compound; space group; measured; method; remark; volume [Å³ per atom]
β-HgS; F-43m, no. 216; volume 25.05 Å³/atom (diffraction); PBEsol+D3(BJ); -; 25
hexagonal Be3Y2As4; P-6m2, no. 187; -; WC; -; 21
cubic Sr2FeH6; Fm-3m, no. 225; -; GGA-PBEsol; -; 11
rock-salt HfN; Fm-3m, no. 225; volume 11.53 Å³/atom (diffraction); GGA-PBE; -; 12
TiS; P-6m2; TiS (R-3m): volume 14.86 Å³/atom (diffraction); PET-OMAD-S (machine-learned potential); -; 14
ramsdellite MnO2; Pnma, no. 62; volume 9.87 Å³/atom (diffraction); PET-OMat-S (machine-learned potential); not the ground state; 11
trigonal Na3Li3Sb2; P3m1, no. 156; -; GGA-PBE; -; 25
monoclinic InGaAlPAs2; Cc, no. 9; -; PET-MAD-S 1.6 (machine-learned potential); -; 24
orthorhombic ScAlN2; Pmm2, no. 25; -; r²SCAN; -; 10
Al12P9SbAs2; Cm; -; GFN1-xTB (tight binding); -; 22
B2AsSb; P3m1; -; GGA-PBE; -; 16
tetragonal MgSnSe2; P4/mmm, no. 123; -; WC; -; 24
CaF2; Fm-3m; volume 13.59 Å³/atom (298 K, diffraction); vdW-DF-cx; -; 14
rhombohedral MgAu2TiGe2; R3m, no. 160; -; PET-OMAD-S (machine-learned potential); -; 19
cubic Tl3NbSe4; I-43m, no. 217; -; GGA-PBE; -; 32
rhombohedral Mg3Cd2O5; R-3m, no. 166; -; SevenNet-0 (machine-learned potential); -; 11
trirutile MgSb2O6; -; volume 10.97 Å³/atom (diffraction); GGA-PBEsol; -; 11
monoclinic Si6GeC3Sn2; Cm, no. 8; -; PET-OMat-S (machine-learned potential); -; 18
Li2MgPb; P63/mmc; Li2MgPb (Fm-3m): volume 19.49 Å³/atom (diffraction); RPBE; -; 24
Li2AuNiO4; I-4m2; -; GGA-PBE; -; 10
triclinic HfTi2VO8; P-1, no. 2; -; PET-OMat-S (machine-learned potential); -; 11
cubic W5Au3; Im-3m, no. 229; -; PET-OMat-S (machine-learned potential); -; 17
monoclinic AlB3N2P2; Cm, no. 8; -; r²SCAN; -; 10
tetragonal TiSb2; I4/mcm, no. 140; volume 21.51 Å³/atom (293 K, diffraction); PET-OMAD-S (machine-learned potential); -; 21
monoclinic Si2GeN4; P21/m, no. 11; -; GGA-PBE; -; 11
cubic Ga4Sb3As; P-43m, no. 215; -; GGA-PBE; -; 28
In2Ga2AlP5; R3m; -; GGA-PBE; -; 23
rhombohedral Cd5S3SeTe; R3m, no. 160; -; Stillinger-Weber (force field); -; 27
orthorhombic Nb2W4Mo; Fmm2, no. 42; -; PET-OMat-S (machine-learned potential); -; 17
monoclinic Na3Y3Se5S; Cm, no. 8; -; SevenNet-0 (machine-learned potential); -; 26
orthorhombic VTaO4; Cmmm, no. 65; -; GGA-PBE; -; 11
hexagonal HfZr2W3N6; P-6, no. 174; -; GGA-PBEsol; -; 12